Within PBEsol, a Hf substitutional on Ta (HfTa) in TaMnFe$_4$ (P6$_3$mc) (25% Hf doping) is found to have a lattice constant a of 4.676 Å, a lattice constant c of 7.595 Å, a mean distance from the doped site to its 16 nearest neighbours of 2.783 Å and a change in volume per atom of 1.146 %.
Within PBEsol, a W substitutional on Ta (WTa) in α-Ta$_2$C (1 out of 18) is found to have a density of states within about 0.4 eV of the Fermi level of 0.290 states/eV per atom.
A neutral Zr-site vacancy (VZr) in beta-ZrNI (periodic cell with 24 atoms) was studied in PBE+D3(BJ) (remark: doubtful: the moment doesn't fit the electron count, so bands are partly filled on this k-mesh), where its net spin moment of the cell equals 1.842 μB and its largest spin moment on one atom equals 0.356 μB.
Within rSCAN, MgCoO2 (R-3m) is found to have a density of states within about 0.4 eV of the Fermi level of 0.063 states/eV per atom, a spin polarisation near the Fermi level of -100 % and a largest spin moment on one atom of 2.653 μB.
Within PBE+D4, Sb$_2$BiBrI$_2$ (P2$_1$) (remark: doubtful: it includes the strain energy of another functional's geometry) is found to have a formation energy of -0.3 eV/atom.
A Co substitutional on Ni (CoNi) in CuAl2-type Ta$_2$Ni (6.25% Co doping) was studied in PBEsol, where its lattice constant a equals 6.156 Å, its lattice constant c equals 4.815 Å, its mean distance from the doped site to its 10 nearest neighbours equals 2.561 Å and its change in volume per atom equals -0.061 %.
Within HSE06@PBE, the (11$\bar{2}$0) facet of ordered ZnS$_{0.5}$Se$_{0.5}$ (R3m) (5.8 Å slab) is found to have a theoretical band gap of 3.2 eV.
A neutral W-site vacancy (VW) in 2H-WSe$_2$ (P6$_3$/mmc) (biaxial ε$_∥$ = +0.8% on (0001), 24 atoms/cell) was studied in PBE+D3(BJ) (remark: doubtful: the moment doesn't fit the electron count, so bands are partly filled on this k-mesh), where its net spin moment of the cell equals 0.681 μB and its largest spin moment on one atom equals 0.103 μB.
Within PBEsol, the (001) facet of B20 NiSi (11.3 Å slab) (remark: doubtful: it includes the strain energy of another functional's geometry) is found to have a surface energy of 1.2 J/m2.
The (100) surface of Pb2SSe (P4/nmm) (4.3 Å film) was studied in GLLB-SC, where its theoretical smallest direct gap equals 3.433 eV. Measurements on bulk PbS0.5Se0.5 (alloy, Fm-3m) find a band gap of 0.33 eV (300 K).
Within PET-OMat-S+D3(BJ) (machine-learned potential), chalcopyrite AgInS$_2$ is found to have a formation energy of -0.5 eV/atom.
Within HSE06@PBE, neutral interstitial O (O$_\text{i}$) in alpha-quartz GeO$_2$ (periodic cell with 27 atoms) is found to have a theoretical widest gap near the Fermi level of 4.382 eV and a theoretical gap between filled and empty levels of 4.382 eV. As measured, undoped GeO2 (hexagonal, quartz type, P3121) has a band gap of 6.6 eV.